DFT results

We ran DFT-r2SCAN on BiNbO4 (P2/c) and found that its clamped-ion permittivity ε_∞ computed with the r2SCAN functional is 6.32.
We ran DFT-r2SCAN on TiP-type HfAs and found that its calculated bandgap is 0.00 eV.
When aluminum titanate (C2/c) is calculated with DFT-r2SCAN, the shear modulus is 129 GPa and the Young's modulus is 326 GPa. Experiment gives Al2TiO5 (Cmcm) a Young's modulus of 17 GPa (ceramic).
We ran r2SCAN+rVV10 on potassium gallium telluride (KGaTe₂) (C2) and found that its cell volume per atom is 35.0 Å³ per atom.
When zirconium aluminum carbide (Zr₇Al₄C₁₀) (P3̄m1) is calculated with DFT-r2SCAN, the net spin moment is 0.00 Bohr magnetons per atom.
We ran DFT-r2SCAN on niobium molybdenum germanide (Nb₂Mo₃Ge₃) (I4/m) and found that its net spin moment is 0.00 Bohr magnetons per atom.
When barium calcium antimonide (Ba₂CaSb₂) (I4̄2d) is calculated with r2SCAN+rVV10, the enthalpy of formation is -1.22 eV/atom.
When CuAu-ordered Ga₂AsP is calculated with strained cells' levels (r2SCAN, without spin-orbit coupling), the electron DP constant is 6.4 eV.
We ran DFT-HSE06 on KBiO2 (C2/c) and found that its calculated bandgap is 2.62 eV.
When lithium strontium phosphate (P31c) is calculated with DFT-r2SCAN, the energy above the convex hull of competing phases is 12 meV atom⁻¹.
When Ba3Cu2Sn2Se8 (I-42d) is calculated with DFT-HSE06, the calculated bandgap is 2.12 eV.
We ran r2SCAN+rVV10 on TaGeSb (P4/nmm) and found that its cell volume per atom is 18.9 Å³ per atom.
When cesium potassium rhenium nitride (Cs₃KRe₂N₆) (Cm) is calculated with DFT-r2SCAN, the bulk modulus K is 29 GPa.
When ruthenium osmium silicide (Ru₃OsSi₄) (Im3̄m) is calculated with DFT-PBEsol, the cell volume per atom is 12.4 Å³ per atom.
We ran r2SCAN+rVV10, from the optical spectrum on indium tin antimonide (InSnSb₉) (R3m) and found that its conduction-electron plasma energy is 2.61 eV.
When the (100) face of Zn₁₁Pb intermetallic (I4₁/amd) is calculated with DFT-r2SCAN (remark: perhaps lowered by a distortion), the surface formation energy is 0.76 J/m2.
When magnesium tungsten molybdenum nitride (MgWMoN₄) (R3m) is calculated with DFT-HSE06, the calculated bandgap is 1.56 eV.
We ran DFT-r2SCAN on nickel gallium telluride (Ni₅Ga₂Te₂) (P3̄m1) and found that its enthalpy of formation is -0.29 eV/atom.
We ran r2SCAN+rVV10 on Zr₂OS₃ (P2₁/m) and found that its enthalpy of formation is -2.26 eV/atom.
We ran Boltzmann equation in r2SCAN+U on copper palladium oxide (Cu₂Pd₃O₅) (Cccm) (temperature: 300) (remark: without scattering by spins) and found that its isotropically averaged lattice contribution to the thermal conductivity at 300 K (DFT+U, r2SCAN functional) is 50.8 W/(m K), its lowest directional κ_L at 300 K (r2SCAN+U, phonon BTE) is 40.11 W/(m K) and its ratio of maximum to minimum directional lattice thermal conductivity at 300 K from the Boltzmann transport equation with r2SCAN+U is 1.43.
We ran DFT-r2SCAN on the (031) surface of Zn3Ga4N6 (Pnnm) and found that its surface formation energy is 1.38 J/m2.
We ran DFT-HSE06 on zinc platinum tin oxide (Zn₂Pt₂SnO₈) (C2/m) and found that its calculated bandgap is 2.81 eV.
When LiSr4B3P6 (Im-3m) is calculated with DFT-r2SCAN, the enthalpy of formation is -0.77 eV/atom.
When gadolinium aluminum tantalum oxide (Gd₃AlTa₄O₁₂) (Pm) is calculated with DFT-HSE06 (remark: the magnetic order is undecided), the largest atom-resolved magnetic moment is 6.86 μ_B, the spontaneous magnetization is 0.33 T and the energy of the lowest non-ferromagnetic order relative to the ferromagnetic state is -1 meV per magnetic atom.
When nickel platinum aluminum silicide (NiPtAl₂Si₂) (P4̄m2) is calculated with DFT-r2SCAN, the ρ_calc is 6.73 g/cm³, the energy above the convex hull of competing phases is 30 meV atom⁻¹, the cohesive energy E_c is 5.14 eV/atom and the DOS at E_F is 0.23 per eV per atom.
We ran DFT-r2SCAN on Li₃Mn₃Sn₂ intermetallic (P4mm) and found that its cell volume per atom is 17.1 Å³ per atom.
We ran r2SCAN+rVV10 on the (001) face of silver indium tin selenide (AgInSnSe₄) (I4̄) and found that its surface formation energy is 0.32 J/m2.
When scandium hafnium titanium nitride (Sc₄HfTiN₆) (C2) is calculated with DFT-r2SCAN, the enthalpy of formation is -2.13 eV/atom.
We ran r2SCAN+U on Y₄Cr₂NbSbO₁₄ (C2) and found that its shear modulus is 105 GPa and its Young's modulus is 266 GPa.
We ran DFT-r2SCAN on the (110) face of niobium boride (NbB₁₂) (Fm3̄m) (alt. termination) and found that its surface formation energy is 2.50 J/m2.
We ran linear response in r2SCAN on Mo (Im-3m) and found that its electron-phonon coupling constant λ is 0.43. When it is measured, the electron–phonon coupling constant is 0.41 (by McMillan's formula, inverted McMillan formula from Tc and the Debye temperature).
When Ba₄YBi₂TaO₁₂ (Cm) is calculated with DFT-r2SCAN, the net spin moment is 0.00 Bohr magnetons per atom.